Computed values

formula, symmetry, system, method, remark, result, lab value
RbTlIn₂Cl₄, P2/m, -, PET-MAD-S 1.6 (machine-learned potential), -, bulk modulus 19 GPa, -
Li₃SbNi₂O₆, C2/m, -, DFT-r2SCAN, -, largest spin moment on one atom 1.660 μB, "ordered moment 1.62 μB (for Ni, at a low temperature, by neutron diffraction, on a powder)"
Ru₃Pd₂Ni₃Ge₈, Pm, -, r2SCAN-L, -, density of states within about 0.4 eV of the Fermi level 0.319 states/eV per atom, -
Hf3Zr3FeSn2, P-62m, -, vdW-DF3-opt1, -, density of states within about 0.4 eV of the Fermi level 0.963 states/eV per atom, -
Y2OBr2, -, sheet, DFT-PBEsol, -, work function 4.26 eV, -
Sr₂AgBi, Fm3̄m, "neutral Sr vacancy (V_Sr), 32-atom supercell, referenced to the pure elements", PET-OMAD-S (machine-learned potential), -, formation energy 2.07 eV, -
K4Pd2Te3Se, Cm, -, MACE-MPA-0 (machine-learned potential), -, volume 33.4 Å³ per atom, -
Mn₄AuSiC₂, P6̄m2, "neutral Si antisite on the Au site (Si_Au), supercell size: 32 atoms", PBEsol+DMFT, -, largest lasting moment of a d shell in the paramagnet 2.426 μB; largest instantaneous moment of a d shell 2.875 μB, -
ordered Ga₀.₃₇₅Al₀.₆₂₅P₀.₅As₀.₅, R3m, "neutral As vacancy (V_As) (next to 4 Al), supercell size: 48 atoms", DFT-HSE06, -, calculated gap between filled and empty levels 0.000 eV, -
Ca₃Au₂Zn₂Sb₄, P3̄m1, "Lu-on-Ca substitution (Lu_Ca) (12-fold site), on 1 of 9 sublattice sites", GAM, doubtful: it includes the strain energy of another functional's geometry, substitution energy 1.24 eV, -
ordered MgS₀.₅Se₀.₅, I4̄2d, -, PET-MAD-S 1.6 (machine-learned potential), -, volume 24.5 Å³ per atom, -
InGa3Sb4, Pm, "neutral Sb vacancy (site 1 of 4), 32-atom cell", DFT-r2SCAN, "doubtful: the moment doesn't fit the electron count, so bands are partly filled on this k-mesh", calculated widest gap near the Fermi level 0.307 eV; calculated gap between filled and empty levels 0.000 eV, "undoped Ga0.75In0.25Sb (alloy, F-43m): band gap 0.5 eV (polycrystal, 300 K, electrical and optical)"
InSnBr₃(112̄0), R3c, 4.0 Å thick, DFT-HSE06, -, calculated band gap 3.65 eV, -
Ca₃Ag₄Al₇, P1̄, "neutral Ca vacancy (V_Ca) (17-fold site), supercell size: 28 atoms", DFT-PBEsol, -, density of states within about 0.4 eV of the Fermi level 0.390 states/eV per atom, -
PbTiO₃, P2₁/m, "neutral O vacancy (V_O) (1-fold site), supercell size: 30 atoms", DFT (LDA), -, calculated widest gap near the Fermi level 1.735 eV; calculated gap between filled and empty levels 0.815 eV, -
V3S4, C2/m, "(110) surface, 15.3 Å film", DFT-r2SCAN, not the ground state; doubtful, density of states within about 0.2 eV of the Fermi level 0.316 states/eV per atom; spin polarisation near the Fermi level 73.21 %; largest spin moment on one atom 1.999 μB, -
NbSeTe, R3m, "two-dimensional (2D) nanosheet, 1 monolayer", MS-B86bl, doubtful: it includes the strain energy of another functional's geometry, formation energy -0.65 eV per atom, -
ZrNiGe, P63mc, -, HSEsol, -, density of states within about 0.2 eV of the Fermi level 0.207 states/eV per atom, -
Ca₂MgAl₃, R3̄m, "In-on-Al substitution (In_Al), on 1 of 24 sublattice sites", DFT-HSE06, -, substitution energy -0.23 eV, -
Cs₄HgP₂, R3̄m, -, DFT-r2SCAN, -, hole mass (harmonic mean over directions) 1.256 m_e, -
Ti₂Bi, I4/mmm, -, BEEF-vdW, doubtful: it includes the strain energy of another functional's geometry, formation energy -0.09 eV per atom, -
Cs₃Ag₂Cl₃Br₂, Fmmm, "Te-on-Cl substitution (Te_Cl) (next to 6 Cs), on 1 of 9 sublattice sites", vdW-DF2, doubtful, net spin moment of the cell 0.311 μB, -
BaSrMgH₆, P3m1, -, DFT-PBEsol, -, mean electronic relative permittivity 5.098; long-wavelength refractive index (mean over directions) 2.258; birefringence (extraordinary less ordinary index) 0.042, -
Mg₃BN₃, P6₃/mmc, "Mn-on-Mg substitution (Mn_Mg) (3-fold site), on 1 of 24 sublattice sites", B1WC, -, calculated gap between filled and empty levels 1.071 eV; net spin moment of the cell 5 μB; largest spin moment on one atom 4.312 μB, -
normal spinel MgAl₂O₄, -, "Mn-on-Al substitution (Mn_Al), on 1 of 16 sublattice sites", DFT-HSE06, doubtful: it includes the strain energy of another functional's geometry, substitution energy 3.56 eV, -
PbCd₃SSe₃, Pmm2, -, DFT-HSE06, -, formation energy -0.63 eV per atom, -
PtPd₅Ag₄, P4/mmm, "neutral O at an interstitial site (Oᵢ), supercell size: 40 atoms", DFT-r2SCAN, -, density of states within about 0.4 eV of the Fermi level 0.734 states/eV per atom, -
antiperovskite Ba₃SnO, Pm3̄m, -, DFT-PBEsol, -, bulk modulus 41 GPa, -
MoW₂Ni₃P₃, Amm2, -, MACE-MPA-0 (machine-learned potential), -, bulk modulus 291 GPa, -
CsSnGaF₆, P1, "neutral Ga self-interstitial (Gaᵢ), supercell size: 27 atoms", DFT (LDA), -, calculated widest gap near the Fermi level 1.693 eV; calculated gap between filled and empty levels 0.349 eV, -
TiRhAs(1 1 0), F4̄3m, 4.1 Å thick, DFT-HSE06, -, calculated smallest direct gap 1.073 eV, -
ordered Zr₀.₆Ti₀.₄N, C2/m, "W-on-Zr substitution (W_Zr) (site 1 of 2), on 1 of 15 sublattice sites", optPBE-vdW, -, density of states within about 0.4 eV of the Fermi level 0.396 states/eV per atom, -